{"compound": "Li3RhF6", "space_group": "R-3, No. 148", "method": "r2SCAN", "average volume per atom [A^3/atom]": 10.5}
{"compound": "Ba2SrNp3N8", "space_group": "R3m", "method": "r2SCAN", "average volume per atom [A^3/atom]": 18.9}
{"compound": "SiP", "space_group": "R3m, No. 160", "method": "r²SCAN+rVV10", "average volume per atom [A^3/atom]": 20.6, "observed": "SiP (Cmc21): volume 20.64 Å³/atom (293 K, diffraction)"}
{"compound": "TbGa2", "space_group": "P6/mmm", "method": "r2SCAN", "average volume per atom [A^3/atom]": 20.8, "observed": "volume 20.25 Å³/atom (diffraction)"}
{"compound": "ZrTiNi2", "space_group": "Amm2", "method": "r2SCAN", "average volume per atom [A^3/atom]": 15.1}
{"compound": "K3Ag2Cl7", "space_group": "I4/mmm, No. 139", "method": "r²SCAN+rVV10", "average volume per atom [A^3/atom]": 26.5}
{"compound": "Ca2Pt3Ga4Si", "space_group": "P-4m2, No. 115", "method": "r2SCAN", "average volume per atom [A^3/atom]": 18.6}
{"compound": "MgAuZn", "space_group": "Cmcm", "method": "r2SCAN", "average volume per atom [A^3/atom]": 17.5}
{"compound": "U2Np3TaN6", "space_group": "C2/m, No. 12", "method": "r2SCAN", "average volume per atom [A^3/atom]": 13.9}
{"compound": "Cs2CeAu2Se4", "space_group": "C2/m, No. 12", "method": "r²SCAN+rVV10", "average volume per atom [A^3/atom]": 29.7}
{"compound": "PtCu6", "space_group": "R-3m, No. 166", "method": "r2SCAN", "average volume per atom [A^3/atom]": 12.1}
{"compound": "Pd9Al2Bi", "space_group": "P4/mmm, No. 123", "method": "r2SCAN", "average volume per atom [A^3/atom]": 15.4}